Computed values

Calculations on monoclinic Li3PTeSe3 in Cm with PBEsol yield a min. optical phonon freq. at Γ (imag. as negative) of 35.83 1/cm, an average ε_∞ of 6.275 and a n_avg (long-wavelength limit, mean over directions) of 2.505.

With WC, we obtain for cubic KTlZn2F6 in Fm-3m (remark: doubtful) a harmonic average of the effective mass of holes over crystal directions of 1.399 m₀.

Calculations on trigonal Mo4STe7 in P3m1 (-3% uniaxial deformation along [0001]) with r2SCAN+rVV10 yield a V/N of 24 Å3/atom.

Calculations on hexagonal Ca3SeC3 in P-6m2 (+2% (0001) biaxial strain) with HLE17 yield a calculated band gap E_g of 1.7 eV.

Calculations on monoclinic Ca2Mg4Te3S3 in C2/m with PBEsol yield a ΔH_f of -1.3 eV/atom.

Calculations on trigonal CsLiSnBr6 in P312 with PBEsol yield a ΔH_f of -1.3 eV/atom.

Calculations on orthorhombic YNiAg in Cmcm with HSE06 yield a V/N of 19 Å3/atom.

With r2SCAN, we obtain for monoclinic Mg2HfGe3O10 in Cm a harmonic average of the effective mass of holes over crystal directions of 2.487 m₀, a Γ-point frequency of the computational cell's topmost phonon branch of 830.0 1/cm and an E_mix (ref. MgGe2O5 and MgHf2O5, both Cmcm) of 32.51 meV atom⁻¹.

Calculations on orthorhombic MnPt5 in Cmmm (-1% (010) biaxial strain) with r2SCAN yield a lattice constant a of 3.864 Å, a lattice constant b of 11.99 Å, a unit cell dimension c of 3.878 Å, a crystal density of 19.04 g/cm³, a mean nearest-neighbour distance of 2.732 Å and a shortest Mn nearest-neighbour distance of 2.728 Å.

With LDA, we obtain for tetragonal CuGa3As2Te2 in P-4m2 (+1% (110) biaxial strain) a V/N of 24 Å3/atom.

With r2SCAN, we obtain for tetragonal Mg2SeTe in I-42d (+2.4% (001) biaxial strain) a total energy per atom referenced to zero strain of 4.191 meV atom⁻¹ and a direction-averaged in-plane stress σ_ip (positive for tension) of 0.912 GPa.

Calculations on tetragonal ScPtC2 in P4/nmm (using the ScCoC2 cell parameters) with HSE06 yield a N(E) within ~0.2 eV of E_F of 0.163 states/eV per atom.

With HSE06, we obtain for monoclinic Rb3KN4F2 in Cm a calculated band gap E_g of 0.0 eV.

Calculations on cubic IrPtAl2 in Fm-3m with optB88-vdW yield a ΔH_f of -0.9 eV/atom.

Calculations on tetragonal Ta3S2 in I4/mmm with rev-vdW-DF2 yield a min. optical phonon freq. at Γ (imag. as negative) of 63.74 1/cm.

Calculations on tetragonal Cs2ThBr5I in I4mm (-0.8% uniaxial deformation along [100]) with HSE06 (remark: without LO-TO splitting) yield a highest optical phonon frequency at Γ of 187 1/cm.

Calculations on InGaP2 in Cmmm with N12 (remark: without LO-TO splitting) yield a highest optical phonon frequency at Γ of 387 1/cm. Measurements on InGaP2 (alloy, F-43m) find a highest zone-centre phonon of 372 cm⁻¹ (infrared transmission).

With HSE06, we obtain for monoclinic Co3IrGe4 in Pm a ΔH_f of -0.1 eV/atom.

With SevenNet-l3i5 (machine-learned potential), we obtain for hexagonal InLuZn in P-62m an arithmetic mean of the Voigt and Reuss shear moduli of 17.96 GPa, a VRH-averaged elastic modulus E of 49.37 GPa, an elastic constant C11 of 90.21 GPa, an elastic constant C12 of 48.17 GPa, an elastic constant C13 of 59.01 GPa and an elastic constant C33 of 77.50 GPa.

With r2SCAN+D4, we obtain for 3R-silver aluminium oxide an average ε_∞ of 5.333, a n_avg (long-wavelength limit, mean over directions) of 2.309 and an extraordinary minus ordinary refractive index of -0.101.

Calculations on monoclinic Ag2B2SeTe3 in C2 with r2SCAN (remark: without LO-TO splitting) yield a highest optical phonon frequency at Γ of 546 1/cm.

Calculations on trigonal Ta3MoGa2C2 in P3m1 with r2SCAN yield a phonon resistivity ρ_ph perpendicular to c at T = 300 K of 19.34 μΩ cm, a phonon resistivity ρ_ph parallel to c at T = 300 K of 111.0 μΩ cm, a dimensionless electron–phonon coupling λ_el-ph of 0.503 and an electron mean free path at 300 K of 5.693 nm.

With optB88-vdW, we obtain for tetragonal Tl2CdZnF6 in P4/mmm (-1.2% (001) biaxial strain) a calculated band gap E_g of 3.7 eV.

With PET-MAD-S 1.6 (machine-learned potential), we obtain for ZrTa2C2 in Immm a ΔH_f of -0.8 eV/atom.